Computed values

formula, space group, case, experiment, functional, remark, result
HfZrTaO6, P3m1, shear strain of +3.38% between the [11-20] and [0001] directions, -, PBE, -, average nearest-neighbor distance 2.168 Å; shortest Hf–neighbor distance in the first coordination shell 2.176 Å; d_max from Hf to its first coordination shell 2.214 Å
MoTe2, -, "sheet, +1.6% uniaxial strain in its plane, at right angles to a shortest lattice vector", -, LDA, -, E_vac − E_CBM 4.0 eV
FePtNi6, Pmm2, -, -, PBEsol, -, formation energy -0.1 eV atom⁻¹
HfMo2N3, C2/m, "C2/m ordered phase, 50% dissimilar pairs", -, PBE, -, formation energy -0.8 eV atom⁻¹
Ru, Fm-3m, -, "Ru (P63/mmc): bulk modulus 310.6 GPa (single crystal, 298 K, Reuss value from single-crystal elastic constants)", PBE, -, bulk modulus K 312 GPa
half-Heusler ErNiSb, F-43m, -0.75% isotropic strain within the (001) plane, unstrained ErNiSb (F-43m): volume 20.55 Å³/atom (diffraction), PBEsol, -, mean atomic volume 20 Å³ per atom
TaSbO5, I4mm, -, -, LDA, doubtful, mh* (harmonic average over directions) 1.470 m0
YSc2InN4, I4/mmm, -1.5% uniaxial strain along [110], -, mBJ, -, calculated energy gap 1.4 eV
Mn5Se8, C2/m, -, -, PBEsol, -, average distance from the Se site to its first coordination shell 2.433 Å
Cu4In7Sn, P-43m, -, -, LDA, -, "near-Fermi-level density of states (DOS, window half-width ≈ 0.4 eV) 0.300 states/eV per atom"
Ti5C2N3, R-3m, -2% isotropic strain within the (0001) plane, -, GFN1-xTB (tight binding), -, strain energy 10.08 meV per atom; avg. in-plane stress (+ = tension) -9.454 GPa
CaI2, Pnnm, -, CaI2 (P-3m1): refractive index 1.8 (at 410 nm), r²SCAN+D4, -, lowest zone-center optical phonon frequency (negative if imaginary) 34.97 cm⁻¹; ε∞ (isotropic average) 3.602; n∞ (orientational average) 1.898
ordered Ga0.75Al0.25As, P1, "Cm ordered phase, 42% dissimilar pairs", -, GFN1-xTB (tight binding), -, mean atomic volume 23 Å³ per atom
InAs, Pmmn, -, -, PBE+D3(BJ), -, "near-Fermi-level density of states (DOS, window half-width ≈ 0.2 eV) 0.359 states/eV per atom"
ordered In0.5Al0.5As, P3m1, -, -, PBEsol+D3(BJ), -, Debye temperature ΘD from the average sound velocity 289.7 K
Nb2W2SSe7, P3m1, -, -, PBE+D3(BJ), -, unit cell dimension a 3.329 Å; cell parameter along the c axis 25.21 Å; density 7.811 g/cc; average nearest-neighbor distance 2.543 Å
GaP, P63mc, on the lattice of GaAs, -, PBE, -, average nearest-neighbor distance 2.484 Å; mean bond length between the P site and its 4 nearest neighbours 2.488 Å
CsCl-type MgRh, Pm-3m, -, -, SevenNet-l3i5 (machine-learned potential), without LO-TO splitting, ω_max(Γ) 230 cm⁻¹
W4Ta, R-3m, -, -, PBEsol, -, density 18.99 g/cc; average nearest-neighbor distance 2.736 Å; unit cell dimension a 4.490 Å; cell parameter along the c axis 13.77 Å; mean bond length between the Ta site and its 8 nearest neighbours 2.760 Å
Ba2Hf2N3Cl3, P-4m2, -, -, LDA, -, calculated energy gap 0.2 eV
cubic BaTiO3, Pm-3m, +2% uniaxial strain along [111], BaTiO3 (P4mm): electron mass 6.5 m_e (n-type), PBE, -, electron effective mass 0.60 m0
ordered W0.75Mo0.25O3, P4, -2% isotropic strain within the (100) plane, -, PET-OMat-S (machine-learned potential), -, strain energy 8.807 meV per atom; avg. in-plane stress (+ = tension) -5.353 GPa
Pt2Mo-type VNi2, Immm, at 3 GPa, -, LDA (VWN), -, "near-Fermi-level density of states (DOS, window half-width ≈ 0.2 eV) 0.881 states/eV per atom; Fermi-surface average of vF 3.411 10⁵ m/s"
HfZrSi2O8, I-4, "+2% strain along the [001] axis, no transverse cell relaxation", -, PBEsol, -, electron effective mass 6.50 m0